| compound | space group | case | functional | remark | result | lab value |
|---|---|---|---|---|---|---|
| tetragonal HfO2 | - | - | SevenNet-l3i5 (machine-learned potential) | - | volume 11.3 Å³ per atom | HfO2 (P21/c): volume 11.53 Å³/atom (diffraction) |
| AlB7N8 | P-6m2 | at 1.5 GPa | HSE06@PBE | - | computed smallest direct gap 3.954 eV | - |
| fluorite MgF2 | Fm-3m | - | DFT-PBE | - | mean electron mass 0.49 electron masses | - |
| Sn2SbVO6 | Pmm2 | - | SevenNet-0 (machine-learned potential) | doubtful: it relaxed to a cell whose proportions differ from the given one's by over 8% | volume 16.6 Å³ per atom | - |
| Ge2N2O | Imm2 | - | DFT-PBEsol | doubtful: it includes the strain energy of another functional's geometry | energy relative to the Cmc21 structure 24.92 meV/atom | - |
| rock-salt ScN | Fm-3m | - | MACE-MPA-0 (machine-learned potential) | - | longitudinal speed of sound in a polycrystal 9.809 km/s; transverse speed of sound in a polycrystal 6.204 km/s; elastic Debye temperature 899.9 K | Debye temperature 721 K |
| InGaAlAs3 | Pmm2 | - | DFT-PBEsol | - | volume 24.6 Å³ per atom | - |
| Li2NaAs (lithium sodium arsenide) | Fm-3m | - | SCAN | without LO-TO splitting | top optical phonon 335 cm⁻¹ | - |
| Ge5Si | P3m1 | -2% biaxial strain in the (0001) plane | Tersoff (force field) | - | energy relative to the unstrained cell 10.94 meV/atom; mean in-plane stress, positive in tension -4.062 GPa | - |
| Ge2BiGaS5 | P3m1 | - | rev-vdW-DF2 | - | lattice constant a 3.800 Å; lattice constant c 15.27 Å; density 5.080 g/cm³; mean distance to the nearest neighbour 2.626 Å | - |
| ordered Mg0.5Zn0.5SiO3 | R3 | on the lattice of CdZnSi2O6 | DFT-PBEsol | - | mean distance to the nearest neighbour 1.849 Å; mean distance from the Mg site to its 6 nearest neighbours 2.191 Å | - |
| MnCoPd3Ni3 | P-4m2 | - | DFT-PBEsol | - | lattice constant a 3.670 Å; lattice constant c 7.411 Å; density 10.13 g/cm³; mean distance to the nearest neighbour 2.538 Å | - |